Computed values

compound  space group  functional  remark  highest-frequency Γ mode without LO–TO splitting [cm^-1]  measured
Au2AgPS4  I222, no. 23  r2SCAN+rVV10  has imaginary modes; without LO-TO splitting  521  -
La2CaO4  Pnma, no. 62  r²SCAN  has imaginary modes; without LO-TO splitting  565  -
ZnCaSi3O8  P-1, no. 2  r²SCAN  without LO-TO splitting  1166  -
Al2Si2O7  C2/m  r²SCAN  without LO-TO splitting  1275  -
HoMoO4Cl  C2/m  r²SCAN  without LO-TO splitting  971  -
Cr2Cs3Br9  P63/mmc, no. 194  r2SCAN+U+rVV10  without LO-TO splitting  292  -
SbO5S  P-1, no. 2  r²SCAN  without LO-TO splitting  1164  -
Pt2PdFeO6  Cmmm, no. 65  r2SCAN+U  without LO-TO splitting  720  -
In3AlP4  P-43m  r²SCAN  without LO-TO splitting  394  -
AuCsSe3  C2/c, no. 15  r2SCAN+rVV10  without LO-TO splitting  238  highest zone-centre phonon = 243 cm⁻¹ (powder, far-IR absorption)
Co13Pt3  P-6m2  r²SCAN  without LO-TO splitting  273  -
VBaAsO6  P312, no. 149  r²SCAN  has imaginary modes; without LO-TO splitting  735  -